Within GGA-PBEsol, In3BN2SbP [Cm] is found to have a lowest zone-centre optic mode frequency (negative when imaginary) of 59.67 1/cm.
AlSe [Immm] was studied in AM05, where its electronic density of states near the Fermi level (within about 0.4 eV) equals 0.417 states/eV per atom.
Within GGA-PBEsol, cubic Mn2FeSi [F-43m] (remark: not the ground state; doubtful) is found to have an electronic density of states near the Fermi level (within about 0.2 eV) of 0.379 states/eV per atom, a Fermi-surface average of v_F of 1.560 10⁵ m/s, a spin polarization around the Fermi energy of 59.51 %, an isotropic shear modulus μ (Hill approximation) of 145.5 GPa, a Young's modulus (Voigt–Reuss–Hill average) of 366.9 GPa and an elastic stiffness coefficient c11 of 391.9 GPa.
Within SevenNet-0 (machine-learned potential), rhombohedral La2Rh [R-3m] is found to have a lowest zone-centre optic mode frequency (negative when imaginary) of 75.01 1/cm.
Within revTPSS, NaAlSiO4 [I-4] is found to have an average volume per atom of 13.6 Å³/atom. As measured, NaAlSiO4 (P32) has a volume of 13.44 Å³/atom (300 K, diffraction).
Within GGA-PBEsol, orthorhombic In3AlAs3Sb [Pmm2] (0.5 GPa) (remark: without LO-TO splitting) is found to have a highest Γ-point phonon frequency of 334 1/cm.
rhombohedral RbScTe2 [R-3m] (under uniaxial strain of +0.5% in the [1-100] direction) was studied in r²SCAN, where its static k value equals 13.9.
2H-ScCuO2 (2.5 GPa) was studied in WC, where its calculated E_gap equals 2.31 eV. Experimentally, ScCuO2 (phase not stated) at ambient pressure has an optical gap of 3.3 eV.
Within PET-OMat-S (machine-learned potential), cubic ZrRhAs [F-43m] is found to have an average volume per atom of 18.9 Å³/atom.
tetragonal Zr2NiSi2 [P4/mbm] was studied in PET-OMat-S (machine-learned potential), where its E_f equals -0.82 eV atom⁻¹.
cubic WFeCoSi [F-43m] (constrained to the NbFeCoSi lattice) was studied in r²SCAN+rVV10, where its net magnetic moment μ equals 0.71 μB/atom.
Within LDA, orthorhombic Ag3Si [Cmmm] is found to have an E_f of 0.15 eV atom⁻¹.
Within LDA, monoclinic KSeO2Br [P2_1/m] (remark: doubtful) is found to have an electron band mass of 0.50 m0.
Within r²SCAN+D4, monoclinic SrCaBi4O8 [Cm] (under biaxial strain of -1.2% in the (100) plane) is found to have a strain energy of 1.448 meV/atom and a mean biaxial stress (tension positive) of -1.107 GPa.
Within HSE12+SOC, V3Ta2NbC6 [P-3m1] is found to have an electronic density of states near the Fermi level (within about 0.4 eV) of 0.292 states/eV per atom.
rhombohedral CdZn2In2O6 [R3m] (under biaxial strain of -1.5% in the (11-20) plane) was studied in HSE, where its lattice parameter c equals 42.52 Å, its mass density equals 6.463 g/cm^3, its mean nearest-neighbor separation equals 2.029 Å, its shortest O nearest-neighbour distance equals 1.927 Å, its maximum first-shell bond length around oxygen equals 2.172 Å and its strain perpendicular to the (11-20) plane equals 1.698 %.
Within r²SCAN, tetragonal Fe2Pt3 [I4/mmm] is found to have an average volume per atom of 14.2 Å³/atom.
stannite CuMn2InSe4 (under biaxial strain of -0.75% in the (001) plane) was studied in HSE, where its strain perpendicular to the (001) plane equals 0.939 %.
Within r²SCAN+rVV10, rhombohedral LaNiZnGe [R3m] is found to have an E_f of -0.50 eV atom⁻¹.
Y4Hf3ZrAs4 [C2/m] was studied in PET-OMat-S (machine-learned potential), where its bulk modulus K equals 92 GPa.
Within BEEF-vdW, cubic CrFeCoSi [F-43m] is found to have an average volume per atom of 11.1 Å³/atom.
Within HSE, monoclinic Cd3Te2Se [Cm] is found to have a mass density of 5.606 g/cm^3, a mean nearest-neighbor separation of 2.742 Å, a lattice parameter along the a axis of 22.43 Å, a b-axis lattice constant of 4.543 Å, a lattice parameter c of 7.859 Å and a lattice angle β of the conventional cell of 96.65 °.
orthorhombic PtPdAgIn [Pmmm] was studied in PET-OMAD-S (machine-learned potential), where its bulk modulus K equals 157 GPa.
Within r²SCAN, MnGaGe [P4/nmm] (+2.25% shear strain between [110] and [001]) is found to have a mean nearest-neighbor separation of 2.522 Å, a shortest Mn nearest-neighbour distance of 2.594 Å and a maximum first-shell bond length around manganese of 2.840 Å.